Calculated properties

Ti$_{2}$NbVN$_{4}$ in #160 (-1.5% biaxial strain in the (10-10) plane) was studied in PBEsol, where its density of electronic states g(E) within roughly 0.2 eV on either side of the Fermi level equals 0.490 states/eV per atom, its strain energy equals 8.024 meV/atom and its avg. in-plane stress (+ = tension) equals -9.079 GPa.
Within PBEsol, LiMnSnO$_{4}$ in #26 (spins alternating (001) planes) is found to have a calculated density of 5.184 g/cm3 and a mean NN distance of 1.950 angstrom.
Within PBE+U, V$_{2}$SiO$_{5}$ in #36 is found to have an enthalpy of formation of -2.70 eV per atom.
V$_{2}$Nb$_{3}$Ta$_{2}$C$_{7}$ in #160 (-3% uniaxial strain along [0001], other dimensions held) was studied in PET-OMat-S (machine-learned potential), where its strain energy equals 15.44 meV/atom and its σ$_{uniaxial}$ (tensile > 0) equals -15.65 GPa.
Within r²SCAN+SOC, Ge3C in Cm (remark: doubtful: it includes the strain energy of another functional's geometry) is found to have an enthalpy of formation of 0.47 eV per atom.
ZrGe$_{2}$SiO$_{8}$ in #5 (+1.5% biaxial strain in the (001) plane) was studied in SevenNet-l3i5 (machine-learned potential), where its atomic volume equals 19.3 A^3/atom.
K3Ta2NbO9 in P4/mmm was studied in PBEsol, where its bulk modulus equals 199 GPa.
WMoSe$_{4}$ in #187 (+3% biaxial strain in the (0001) plane) was studied in vdW-DF-cx (remark: without LO-TO splitting), where its maximum zone-center phonon frequency (no LO-TO splitting) equals 333 cm^-1.
Ga$_{5}$PSb$_{4}$ in #82 was studied in PBEsol+D3, where its CBM effective mass equals 0.02 m0.
GST124 (GeSb$_{2}$Te$_{4}$) in #119 (at 1.5 GPa) was studied in LDA, where its calculated VBM–CBM gap equals 0.00 eV.
Within HSE06@PBE, Li$_{16}$Nb$_{2}$N$_{8}$O in #148 (-1.6% biaxial strain in the (0001) plane) is found to have a calculated VBM–CBM gap of 4.61 eV.
MnFeSe$_{2}$ in #164 (-2.4% uniaxial strain along [0001], other dimensions held) was studied in optB88-vdW, where its average v$_{F}$ equals 2.914 10⁵ m/s and its largest atomic spin magnetic moment equals 3.697 μ_B.
hexagonal sodium antimonide in #194 was studied in r²SCAN, where its CBM effective mass equals 0.12 m0.
TiWO$_{5}$ in #31 (-1.5% biaxial strain in the (100) plane) was studied in PET-OMat-S (machine-learned potential), where its strain energy equals 6.539 meV/atom and its avg. in-plane stress (+ = tension) equals -5.308 GPa.
Within PBE0, Sr2ZrTiO6 in P4/mmm (at 5 GPa) is found to have a calculated VBM–CBM gap of 4.61 eV.
SnGe$_{4}$Te$_{5}$ in #8 was studied in r²SCAN (remark: doubtful), where its CBM effective mass equals 0.20 m0.
Within LDA, high-temperature clinoenstatite (magnesium metasilicate) is found to have an atomic volume of 10.5 A^3/atom. As measured, MgSiO3 (Pbca) has a volume of 10.40 Å³/atom (diffraction).
Within PBEsol, 4H-SiC in P63mc (+2.4% uniaxial strain along [1-100]) (remark: without LO-TO splitting) is found to have a maximum zone-center phonon frequency (no LO-TO splitting) of 899 cm^-1. Measurements on unstrained SiC (3C (zinc blende), F-43m) find a highest zone-centre phonon of 797.5 cm⁻¹ (292 K, FTIR reflectance).
Within PBEsol+D3(BJ), Hg$_{3}$S$_{2}$Te in #5 (P1 order with 13% unlike pairs) is found to have a hole eff. mass (directional harmonic avg.) of 0.824 m0.
Within r²SCAN, anatase TiO2 in I41/amd (+3% biaxial strain in the (001) plane) is found to have an atomic volume of 11.6 A^3/atom. In experiments on unstrained TiO2 (I41/amd), the volume is 11.36 Å³/atom (diffraction).
Zr3CN in R3c was studied in r²SCAN, where its density of electronic states g(E) within roughly 0.2 eV on either side of the Fermi level equals 0.748 states/eV per atom.
Within LDA, stishovite (silica) in #136 is found to have a calculated minimum direct energy gap of 5.682 eV. Experimentally, it has an optical gap of 8.75 eV (single crystal, 290 K, optical absorption threshold).
Within r²SCAN, TaNbGa$_{6}$ in #123 (+3% biaxial strain in the (001) plane) is found to have a cell length a of 3.903 angstrom, a unit-cell edge length c of 8.578 angstrom, a calculated density of 8.796 g/cm3, a mean NN distance of 2.760 angstrom, a smallest first-neighbour distance of tantalum of 2.760 angstrom and a maximum first-shell Ta–neighbour separation r$_{max}$ of 2.895 angstrom.
Within r²SCAN, TaTiNb$_{2}$Cu$_{4}$ in #99 (at 4 GPa) is found to have a cell length a of 3.161 angstrom, a unit-cell edge length c of 11.62 angstrom, a calculated density of 9.563 g/cm3, a mean NN distance of 2.599 angstrom, a smallest first-neighbour distance of copper of 2.544 angstrom and a maximum first-shell Cu–neighbour separation r$_{max}$ of 2.689 angstrom.
Within rev-vdW-DF2, PbReSe$_{4}$ in #156 (at 0.5 GPa) is found to have a magnetization M of 0.12 Bohr magnetons per atom.
titanium arsenide (TiAs) in #194 (+1% biaxial strain in the (0001) plane) was studied in PBE, where its cell length a equals 3.687 angstrom, its unit-cell edge length c equals 11.99 angstrom, its calculated density equals 5.778 g/cm3, its mean NN distance equals 2.577 angstrom, its smallest first-neighbour distance of arsenic equals 2.550 angstrom and its maximum first-shell As–neighbour separation r$_{max}$ equals 2.659 angstrom. When unstrained TiAs (B_i, P63/mmc) is measured, a = 3.64, c = 12.05 Å.
Sr$_{2}$CP$_{2}$Cl$_{2}$ in #12 (-2% biaxial strain in the (001) plane) was studied in PBE, where its maximum first-shell P–neighbour separation r$_{max}$ equals 1.643 angstrom and its strain perpendicular to the (001) plane equals 2.416 %.
Within PBE, a sheet of PdTa2S4Se2 (+1% biaxial strain in its plane) is found to have a mean NN distance of 2.460 angstrom, a vertical distance between the top and bottom atoms of 3.613 angstrom, a smallest first-neighbour distance of tantalum of 2.494 angstrom and a maximum first-shell Ta–neighbour separation r$_{max}$ of 2.770 angstrom.
Within SevenNet-0 (machine-learned potential), Ba$_{2}$NbZrO$_{6}$ in #123 (-3% biaxial strain in the (100) plane) is found to have an atomic volume of 14.3 A^3/atom.
NbWO$_{4}$ in #65 (+0.75% uniaxial strain along [100]) was studied in PBEsol, where its atomic volume equals 11.4 A^3/atom.
Within PBEsol, ScZnAlC$_{2}$ in #115 (at 12 GPa) (remark: without LO-TO splitting) is found to have a maximum zone-center phonon frequency (no LO-TO splitting) of 619 cm^-1.
A sheet of W2S3Se was studied in r²SCAN (remark: doubtful), where its electron affinity (EA) equals 3.70 eV.